{"compound": "PbFBr", "space_group": "P4/nmm", "method": "HSE06@PBE", "computed bandgap [eV]": 3.43}
{"compound": "AlN4Sc2Y", "space_group": "R3m", "system": "(11-20) face, 7.9 Å slab", "method": "PBE", "ionization potential (IP) [eV]": 3.15}
{"compound": "In6PAs5", "space_group": "P2", "system": "Te substituting for As (site 3 of 3), 1 in 10", "method": "WC", "remark": "doubtful: it includes the strain energy of another functional's geometry", "substitution energy E_sub [eV]": 0.35}
{"compound": "ScNbIr6B", "space_group": "F-43m", "system": "Ta substituting for Nb, 1 in 4", "method": "PBE", "DOS within ~0.4 eV of EF [states/eV per atom]": 0.411}
{"compound": "SiTi", "system": "(010) surface slab, ca. 8 Å thick, outermost titanium exchanged for hafnium", "method": "PBEsol", "average distance from each atom to its closest neighbor [Å]": 2.623, "thickness t measured between outermost atomic centres [Å]": 6.723, "substituent–host nearest-neighbor distance in the film [Å]": 2.629}
{"compound": "TiSnSe4", "space_group": "P2/m", "system": "sheet, 1 layer", "method": "PBEsol", "DOS within ~0.2 eV of EF [states/eV per atom]": 0.215}
{"compound": "AlClO", "space_group": "Pmmn", "system": "two-dimensional structure, number of layers: 1", "method": "r2SCAN+D4", "computed bandgap [eV]": 6.96}
{"compound": "periclase (MgO)", "method": "r²SCAN", "average volume per atom [Å³/atom]": 9.2, "expt.": "volume = 9.34 Å³/atom (296 K, diffraction)"}
{"compound": "Cd8S4Se3Te", "space_group": "Pm", "system": "neutral S-on-Se antisite (site 3 of 3), 32-atom cell, from the pure elements", "method": "PET-OMat-S (machine-learned potential)", "formation energy E_f [eV]": -0.01}
{"compound": "Ge6SiSn5", "space_group": "P3m1", "method": "GFN1-xTB (tight binding)", "elastic stiffness constant C44 [GPa]": 16.20}
{"compound": "In2SeS", "space_group": "Pmn21", "system": "neutral S-on-Se antisite, 32-atom cell, from the pure elements", "method": "PBEsol", "formation energy E_f [eV]": -0.12}
{"compound": "CGe4Si3", "space_group": "R3m", "system": "aluminum at the germanium position (site 2 of 4), 1 of 16 replaced", "method": "GFN1-xTB (tight binding)", "DOS within ~0.4 eV of EF [states/eV per atom]": 0.182}
{"compound": "Mn2SeTe", "space_group": "R3m", "system": "(11-20) face, 6.3 Å slab", "method": "PBEsol", "remark": "not the ground state", "average distance from each atom to its closest neighbor [Å]": 2.506, "distance between the top and bottom atomic planes of the slab [Å]": 4.771, "min. internuclear distance [Å]": 2.432}
{"compound": "CCs2GeS", "space_group": "P-6m2", "method": "PET-OMAD-S (machine-learned potential)", "remark": "without LO-TO splitting", "highest phonon wavenumber at q = 0 (without LO–TO splitting) [1/cm]": 546}
{"compound": "BiIn2Sb", "space_group": "P4mm", "method": "PBE+D3(BJ)", "remark": "doubtful", "DOS within ~0.4 eV of EF [states/eV per atom]": 0.280}
{"compound": "Al2AsGa2N2P", "space_group": "P2", "system": "neutral gallium-on-phosphorus antisite defect, 32-atom supercell, referenced to the pure elements", "method": "r²SCAN", "formation energy E_f [eV]": 2.22}
{"compound": "O5TaV", "space_group": "P21/m", "system": "(010) face, 5.6 Å slab", "method": "r²SCAN", "computed Eg^dir [eV]": 2.606}
{"compound": "CSTiW", "space_group": "P-6m2", "system": "bromine at the sulfur position (next to 6 W), 1 of 8 replaced", "method": "PBEsol", "unit-cell parameter a [Å]": 3.169, "length of lattice vector c [Å]": 11.52, "mean dopant-site bond length (CN = 6) [Å]": 2.752, "ΔV/V (per-atom volumes) [%]": 1.765}
{"compound": "Al4CdPt", "space_group": "R-3m", "method": "PBEsol", "unit-cell parameter a [Å]": 4.259, "length of lattice vector c [Å]": 21.32, "density [g cm⁻³]": 6.180, "average distance from each atom to its closest neighbor [Å]": 2.543, "min. internuclear distance [Å]": 2.480}
{"compound": "Cr2GeSe6Si", "system": "indium at the silicon position in a sheet, 1 of 4 replaced", "method": "PBE", "unit-cell parameter a [Å]": 6.377, "thickness t measured between outermost atomic centres [Å]": 3.411, "mean dopant-site bond length (CN = 4) [Å]": 2.602, "change in the in-plane area per atom [%]": 1.782}
{"compound": "CGe2Si", "space_group": "P3m1", "system": "(11-20) face, 3.5 Å slab", "method": "PBEsol", "workfunction [eV]": 4.45}
{"compound": "AlInN2", "space_group": "R3m", "system": "(11-20) face, 6.6 Å slab", "method": "LDA", "ionization potential (IP) [eV]": 5.53}
{"compound": "AlRu", "system": "(110) film, about 8 Å thick, with Ti for the outermost Al", "method": "LDA", "workfunction [eV]": 5.06}
{"compound": "ZrSn3Se8", "system": "sheet", "method": "HSE06", "ionization potential (IP) [eV]": 6.63}
{"compound": "orthorhombic CuS", "space_group": "Cmcm", "system": "(001) face, 5.5 Å slab", "method": "PBE", "DOS within ~0.2 eV of EF [states/eV per atom]": 0.771}
{"compound": "In2AlGaAs3Sb", "space_group": "Pm", "method": "LDA", "average volume per atom [Å³/atom]": 26.1}
{"compound": "AuBr", "space_group": "P42/ncm", "method": "rev-vdW-DF2", "remark": "doubtful", "length of lattice vector c [Å]": 12.63, "expt.": "a = 4.296, c = 12.146 Å (diffraction)"}
{"compound": "K2PdAs2", "space_group": "Cmcm", "system": "(100) surface, 9.9 Å film", "method": "PBE", "average distance from each atom to its closest neighbor [Å]": 2.808, "distance between the top and bottom atomic planes of the slab [Å]": 9.027, "min. internuclear distance [Å]": 2.460}
{"compound": "IrNiSi2", "system": "(010) surface slab, thickness ≈ 12 Å, indices referred to the ordered cell, Pd substituted for the outermost Ir", "method": "r2SCAN+rVV10", "workfunction [eV]": 4.33}
{"compound": "Ni3Pd2", "space_group": "C2/m", "system": "(100) face, 11.2 Å slab", "method": "PBE", "average distance from each atom to its closest neighbor [Å]": 2.526, "distance between the top and bottom atomic planes of the slab [Å]": 10.14, "min. internuclear distance [Å]": 2.491}
{"compound": "MgO6Si2Zn", "space_group": "R3", "method": "PBEsol", "remark": "doubtful", "directional harmonic mean hole mass ⟨1/mh*⟩⁻¹ [m0]": 2.140}
{"compound": "N2OTi2", "space_group": "Cmc21", "system": "(110) face, 15.4 Å slab", "method": "PBEsol", "average distance from each atom to its closest neighbor [Å]": 1.829, "distance between the top and bottom atomic planes of the slab [Å]": 13.52, "min. internuclear distance [Å]": 1.758}